Calculated properties

crystal; symmetry; system; method; remark; result; measured
epsilon-SnAg3(1 0 0) surface; Pmmn, orthorhombic; 9.8 Å thick layer; PBE; -; "average nearest-neighbor distance ⟨dNN⟩ 2.966 angstrom; vertical distance between the film's topmost and bottommost nuclei 7.415 angstrom; minimum nearest-neighbour distance 2.945 angstrom"; -
AlBN2; -; (11-20) slab, ≈8-Å-thick layer, film plane {110} in the underlying cubic frame, outermost Al exchanged for Sc; PBEsol; -; electron affinity χ 1.3 eV; -
diamond-cubic Ge; Fd-3m; (001) surface, 4.3 Å film, hydrogen-capped; LDA; -; electron affinity χ 3.2 eV; -
AlGa2P2As; P3m1, trigonal; Ge(P) center (next to 3 Al and 1 Ga), sublattice concentration 1/8; PBE; doubtful; "M_tot per cell 0.048 μ_B; largest single-site spin moment (m_max) 0.009 μ_B"; -
AgPtSr2As2; P-6m2, hexagonal; Ag(As)[0] center (next to 3 Ag), 24-atom host supercell, chemical potentials taken from the elemental phases; SevenNet-0 (machine-learned potential); -; E_f 1.7 eV; -
HfTi2CN2; P-3m1, trigonal; Va(C)[0] center, 24-atom host supercell, chemical potentials taken from the elemental phases; LAK; doubtful: it includes the strain energy of another functional's geometry; E_f 1.6 eV; -
GaIn2AsSb2(11-20) surface; P3m1, trigonal; 8.8 Å thick layer; PBE; doubtful: it includes the strain energy of another functional's geometry; surface formation energy 0.4 J m-2; -
GeSn3O8; Pmmm, orthorhombic; -; HSE06@PBE; -; theoretical energy band gap 2.1 eV; -
NbP (niobium phosphide); I4_1md, tetragonal; (1 1 0) slab, 5.9 Å thick layer; TPSS; -; theoretical energy band gap 0.0 eV; bulk NbP (I41md): band gap = 0 eV (a metal, no gap)
GeSiO4(0 1 0) surface; P2_1/c, monoclinic; 6.5 Å thick layer; HSE06@PBE; -; theoretical energy band gap 4.9 eV; -
Al6Co5Ru; P4/mmm, tetragonal; Ir(Co) center (site 1 of 3), sublattice concentration 1/10; PET-OMat-S (machine-learned potential); -; substitution energy -0.7 eV; -
baddeleyite-type NbNO(0 0 1) surface; P2_1/c, monoclinic; 5.1 Å thick layer; LDA; -; electron affinity χ 5.5 eV; -
TiHfSi4; F222, orthorhombic; -; PBE; -; density of electronic states g(E) within roughly 0.2 eV on either side of the Fermi level 0.352 states/eV per atom; -
SiAl2; P-3m1; -; PBE; -; "density of electronic states g(E) within roughly 0.2 eV on either side of the Fermi level 0.400 states/eV per atom; average Fermi velocity 13.67 10⁵ m/s"; -
V2FePd; P4/mmm; neutral Fe vacancy, 32-atom cell; PBE; -; "mean outward relaxation of the nearest neighbours around the defect -0.019 angstrom; largest displacement magnitude among host-lattice atoms 0.123 angstrom"; -
Ga5PAs4; R3m; (11-20) surface, 7.9 Å film; PBE; doubtful: it includes the strain energy of another functional's geometry; surface formation energy 0.6 J m-2; -
SnSSe; C2/m; -; HSE06; -; theoretical minimum direct band gap 1.712 eV; -
NiRuGe2; P2_1, monoclinic; -; PET-OMat-S (machine-learned potential); -; lowest optical phonon frequency at Γ (imaginary shown as negative) 104.1 cm⁻¹; -
Ga2SeS; Cm, monoclinic; atomically thin sheet, 2-layer; PBE+D3(BJ); -; theoretical energy band gap 1.7 eV; -
WC-type molybdenum mononitride(11-20) surface; P-6m2, hexagonal; 8.5 Å thick layer; PBEsol; -; surface formation energy 2.2 J m-2; -
ZnCdBeSe3(11-20) surface; P3m1, trigonal; 5.9 Å thick layer; PBEsol+D3(BJ); -; theoretical minimum direct band gap 1.996 eV; -
Hf2Zr3N5; C2/m; -; MACE-MPA-0 (machine-learned potential); -; heat of formation -1.8 eV/atom; -
rock-salt YN; Fm-3m; Hf substituting for Y, 1 in 16; PBEsol; doubtful; substitution energy -0.7 eV; -
AlIr2Si2(10-10) surface; P-3m1, trigonal; 10.7 Å thick layer; PBE; -; theoretical energy band gap 0.0 eV; -